Computed values

[HSEsol] La2NH3 (P-3m1): theoretical energy band gap = 0.9 eV
[r²SCAN] LaFeAs₂ (P2₁/m, monoclinic): D_calc = 6.78 g/cm3, energy relative to competing phases = 40 meV/atom, energy of cohesion = 4.52 eV per atom, DOS at E_F = 0.25 per eV per atom
[r²SCAN] BaAl2Si2 (I4/mmm): D_calc = 3.56 g/cm3, energy relative to competing phases = 10 meV/atom, energy of cohesion = 4.07 eV per atom, DOS at E_F = 0.21 per eV per atom
[r²SCAN] LiCu₂PS₄ (Pmn2₁, orthorhombic): magnetization M = 0.0 Bohr magnetons per atom
[r²SCAN] LiBaH3 (Pm-3m): K_0 = 39 GPa
[r²SCAN] ThMn₂Al₂ (I4/mmm, tetragonal): D_calc = 6.74 g/cm3, energy of cohesion = 4.17 eV per atom, DOS at E_F = 0.51 per eV per atom
[HSE06] Na2Ca3Sb4 (P-1): theoretical energy band gap = 0.6 eV
[r²SCAN] Cs₄CuO₄ (P4₂/nmc, tetragonal): formation energy = -1.1 eV per atom
[r²SCAN] ThWOs₂ (R3̄m, rhombohedral): magnetization M = 0.0 Bohr magnetons per atom
[r²SCAN] TiCrH₄ (P4/mmm, tetragonal): D_calc = 4.13 g/cm3, energy relative to competing phases = -5 meV/atom, energy of cohesion = 3.20 eV per atom, DOS at E_F = 0.24 per eV per atom
[r²SCAN] CsBaCo4As4 (Cmmm): magnetization M = 0.0 Bohr magnetons per atom
[r²SCAN] RbAu₄Sn₂ (I422, tetragonal): magnetization M = 0.0 Bohr magnetons per atom
[r²SCAN+U] FeVF₄ (P2₁/c, monoclinic): magnetization M = 0.0 Bohr magnetons per atom
[r²SCANh] MgSnO3 (C2/m): theoretical energy band gap = 3.4 eV [lab value: MgSnO3 (phase not stated): optical gap 3.38 eV (film, direct allowed, spray-deposited from 1:1 Mg:Sn solution, annealed at 500 C, Tauc plot)]
[r²SCAN] CuGeO₃ (copper germanate) (P2₁/c, monoclinic) (remark: the magnetic order is undecided): magnetization M = 0.0 Bohr magnetons per atom
[PBE] fluorite calcium fluoride: modulus of rigidity = 38 GPa, tensile modulus = 98 GPa [lab value: shear modulus 43.1 GPa (273.1 K, Hill average of single-crystal constants), Young's modulus 101 GPa (single crystal, one of two crystal directions)]
[r²SCAN] SrMn₄Bi₅ (P6₃/mmc, hexagonal) (remark: the magnetic order is undecided): magnetization M = 1.5 Bohr magnetons per atom
[r²SCAN] IrInSn (F4̄3m, cubic): K_0 = 127 GPa
[PBE] Cs₄CrS₄ (P4̄2₁c, tetragonal): volume per atom = 38 Å3/atom
[r²SCAN] cubic sodium magnesium fluoride: electronic dielectric permittivity ε_el (r2SCAN meta-GGA) = 1.87
[r²SCAN] InTaS2 (P63/mmc): formation energy = -1.0 eV per atom
[HSE06] KInMo₂O₈ (R3̄, rhombohedral): theoretical minimum direct energy gap = 5.41 eV
[vdW-DF-cx] SbTe (P3̄m1, trigonal): formation energy = -0.1 eV per atom
[r²SCAN] BaMgZnAs₂ (Cmme, orthorhombic): D_calc = 5.12 g/cm3, energy relative to competing phases = 32 meV/atom, energy of cohesion = 3.16 eV per atom
[r²SCAN+rVV10] AgAs (P212121): D_calc = 7.34 g/cm3, energy relative to competing phases = 116 meV/atom, energy of cohesion = 3.00 eV per atom
[PBE] CsNbF₆ (cesium hexafluoroniobate) (Cmcm, orthorhombic): volume per atom = 35 Å3/atom [lab value: CsNbF6 (R-3): volume 18.22 Å³/atom (diffraction)]
[r²SCAN] RbLi6OsO6 (R-3m): D_calc = 4.92 g/cm3, energy relative to competing phases = -32 meV/atom, energy of cohesion = 4.38 eV per atom
[r²SCAN] ZnTc2O6 (P42/mnm): volume per atom = 11 Å3/atom
[HSE06] CsTmMo₂O₈ (Pccm, orthorhombic) (remark: 4f levels left out): theoretical minimum direct energy gap = 5.02 eV
[HSE06] RaCu2S2 (I4/mmm): theoretical minimum direct energy gap = 1.66 eV
[PBE+U] Sr₂FeHfO₆ (I4̄c2, tetragonal): volume per atom = 13 Å3/atom
[r²SCAN] Ba₂TmPaO₆ (Fm3̄m, cubic) (remark: 4f levels left out): theoretical energy band gap = 3.9 eV